Calculations on the (11-20) surface of InBP2 (space group P3m1) (7.2 Å film) with GGA-PBEsol yield a calculated band gap of 0.54 eV.

Calculations on the (010) surface plane of NaNO2 (space group Imm2) (slab thickness = 8.2 Å) with HSE06@PBE yield a calculated smallest direct gap of 3.766 eV. Measurements on bulk NaNO2 (Imm2) find an optical gap of 3.14 eV (293.15 K, optical absorption edge).

Calculations on an atomically thin sheet of Bi2Sb2SeTe5 (space group Cm) (2L) with DFT-LDA (remark: doubtful) yield an ionization energy of 5.03 eV.

With GFN1-xTB (tight binding), we obtain for NbWSe4 (space group Pm) a volume of 17.9 Å³/atom.

Calculations on the (11-20) surface plane of In2GaAl2As5 (space group R3m) (slab thickness = 4.1 Å) with vdW-DF-cx yield an ionization energy of 5.31 eV.

Calculations on a tin-for-germanium substitution (Sn_{Ge}) (next to 4 Ge) in SiGe (space group R-3m) (sublattice concentration 1/16) with MS2 (remark: doubtful: it includes the strain energy of another functional's geometry) yield a substitution energy of 0.50 eV.

With r²SCAN, we obtain for the (10-10) surface plane of ZrTa2C3 (space group P-3m1) (slab thickness = 11.0 Å) a mean distance to the nearest neighbour of 2.114 Å, a distance between the film's outermost nuclei of 9.845 Å and a shortest distance between two atoms of 1.976 Å.

With r²SCAN, we obtain for the (010) surface plane of AgCu2Sn (space group P21/m) (slab thickness = 8.7 Å) a work function of 4.59 eV.

Calculations on the (11-20) surface plane of NbSiC2 (space group R3m) (slab thickness = 8.0 Å) with GGA-PBEsol yield a work function of 4.04 eV.

Calculations on ZnTiO3 (space group Pna21) with GGA-PBE yield a bulk modulus of 60 GPa.

Calculations on an atomically thin sheet of 1T-HfS2 (3L) with HSE06@PBE yield a calculated band gap of 2.01 eV. In the lab, bulk HfS2 (1T octahedral layered, P-3m1) shows a band gap of 1.96 eV.

With rev-vdW-DF2, we obtain for a sheet of GeC (space group Imm2) (2 layers) (remark: doubtful) a work function of 5.24 eV.

Calculations on zinc blende HgTe with r2SCAN+D3(BJ) (remark: doubtful: it includes the strain energy of another functional's geometry) yield an energy of formation of -0.20 eV/atom. Measurements on HgTe (F-43m) find a formation enthalpy of -33.89 kJ/mol, or -0.1756 eV/atom.

With GGA-PBEsol, we obtain for SnGeS2Se2 (space group C2) (remark: doubtful) a hole mass (harmonic mean over directions) of 0.706 m_e.

With optB86b-vdW, we obtain for W2Mo2S7Te (space group Cm) a calculated widest gap near the Fermi level of 0.813 eV and a calculated gap between filled and empty levels of 0.813 eV.

With GGA-PBEsol, we obtain for Cu3Sn (space group P63/mmc) a density of states within about 0.4 eV of the Fermi level of 0.259 states/eV per atom.

With r²SCAN, we obtain for Sc3Al2InN6 (space group Cm) an energy of formation of -1.45 eV/atom.

With GGA-PBEsol, we obtain for the (11-20) surface plane of WC-type TaC (slab thickness = 6.0 Å) a surface energy of 2.86 J/m2. In experiments on TaC (phase not stated), the mean surface energy is 1.29 J/m² (1373 K).

With r2SCAN+rVV10, we obtain for Se substituting for As (site 2 of 2) in In2Ga5P5As2 (space group R3m) (25% Se) a calculated widest gap near the Fermi level of 0.206 eV and a calculated gap between filled and empty levels of 0.000 eV.

With WC, we obtain for an atomically thin sheet of Pt3TeSSe4 (remark: doubtful: it includes the strain energy of another functional's geometry) an energy of mixing from Pt3S2Se4 and Pt3Te2Se4 as such sheets of 13.34 meV/atom.

Calculations on a neutral aluminum antisite on the iridium site (Al_{Ir}) in Ru2IrCuAl4 (space group Pmmm) (32-atom supercell, referenced to the pure elements) with MACE-MPA-0 (machine-learned potential) yield a defect formation energy of 1.82 eV.

Calculations on a phosphorus-for-germanium substitution (P_{Ge}) (next to 1 Pb and 3 Si) in PbSiGe2 (space group R3m) (sublattice concentration 1/14) with r2SCAN+SOC yield a density of states within about 0.4 eV of the Fermi level of 0.208 states/eV per atom.

Calculations on the (100) surface of SrSbBr (space group Fdd2) (3.7 Å film) with GGA-PBE (remark: doubtful: the cells may differ in a second way, such as a distortion that only some of them made, so their differences needn't come from the stated change) yield an ionization energy of 4.49 eV.

Calculations on a neutral Li interstitial in WCrO4 (space group P-421m) (24-atom cell) with GGA-PBEsol (remark: doubtful: the average over energy may be far from the value at the Fermi level itself, and can even change the other way) yield a density of states within about 0.4 eV of the Fermi level of 0.233 states/eV per atom and a spin polarisation near the Fermi level of 3.00 %.